CuNi2Si4 (No. 166)
functional: DFT-r2SCAN
modulus of rigidity (G): 66.6 GPa
Young's modulus E: 174 GPa
lateral contraction ratio ν: 0.31
mass density: 5.28 g/cc
incompressibility K: 152 GPa
universal elastic anisotropy index: 0.54

GaBiAg2S4 (No. 31)
functional: DFT-r2SCAN
modulus of rigidity (G): 13.1 GPa
Young's modulus E: 35.8 GPa
lateral contraction ratio ν: 0.37
mass density: 5.38 g/cc
incompressibility K: 40.7 GPa
universal elastic anisotropy index: 1.4

BiIn6Mg (No. 12)
functional: DFT-r2SCAN
modulus of rigidity (G): 10.4 GPa
Young's modulus E: 28.5 GPa
lateral contraction ratio ν: 0.37
mass density: 6.67 g/cc
incompressibility K: 36.2 GPa
universal elastic anisotropy index: 1.1

Sc3SbTe3 (No. 214)
functional: r2SCAN+rVV10
modulus of rigidity (G): 31.7 GPa
Young's modulus E: 78.3 GPa
lateral contraction ratio ν: 0.23
mass density: 5.34 g/cc
incompressibility K: 49.2 GPa
universal elastic anisotropy index: 0.55

barium zirconium oxide (No. 167)
functional: DFT-r2SCAN
modulus of rigidity (G): 94.2 GPa
Young's modulus E: 235 GPa
lateral contraction ratio ν: 0.25
mass density: 6.18 g/cc
incompressibility K: 155 GPa
universal elastic anisotropy index: 0.02
experiment: BaZrO3 (Pm-3m): shear modulus = 97.2 GPa (polycrystal, 96% dense, 298 K), Young's modulus = 243 GPa, Poisson's ratio = 0.31; BaZrO3 (cubic, Pm-3m): density = 6.26 g/cm³ (theoretical (X-ray) density)

ordered FeSe0.5S0.5 (No. 99)
functional: r2SCAN+rVV10
modulus of rigidity (G): 20.6 GPa
Young's modulus E: 50.5 GPa
lateral contraction ratio ν: 0.23
mass density: 4.70 g/cc
incompressibility K: 25.5 GPa
universal elastic anisotropy index: 2.2

Ti4Zn2O (Fd-3m)
functional: DFT-r2SCAN
modulus of rigidity (G): 72.2 GPa
Young's modulus E: 187 GPa
lateral contraction ratio ν: 0.29
mass density: 5.84 g/cc
incompressibility K: 151 GPa
universal elastic anisotropy index: 0.42

PdPrSi (No. 14)
functional: DFT-r2SCAN
modulus of rigidity (G): 43.3 GPa
Young's modulus E: 114 GPa
lateral contraction ratio ν: 0.31
mass density: 7.23 g/cc
incompressibility K: 102 GPa
universal elastic anisotropy index: 0.20

GaIn2Pt2PdZr3 (No. 38)
functional: DFT-r2SCAN
modulus of rigidity (G): 66.9 GPa
Young's modulus E: 175 GPa
lateral contraction ratio ν: 0.30
mass density: 10.5 g/cc
incompressibility K: 148 GPa
universal elastic anisotropy index: 0.43

Al3IrTa2 (No. 194)
functional: DFT-r2SCAN
modulus of rigidity (G): 119 GPa
Young's modulus E: 299 GPa
lateral contraction ratio ν: 0.25
mass density: 11.5 g/cc
incompressibility K: 201 GPa
universal elastic anisotropy index: 0.02

CaMg2Zn9 (R-3m)
functional: DFT-r2SCAN
modulus of rigidity (G): 44.0 GPa
Young's modulus E: 110 GPa
lateral contraction ratio ν: 0.25
mass density: 5.69 g/cc
incompressibility K: 74.5 GPa
universal elastic anisotropy index: 0.48

SrSbF7 (No. 2)
functional: DFT-r2SCAN
modulus of rigidity (G): 13.8 GPa
Young's modulus E: 36.7 GPa
lateral contraction ratio ν: 0.33
mass density: 4.24 g/cc
incompressibility K: 33.3 GPa
universal elastic anisotropy index: 3.3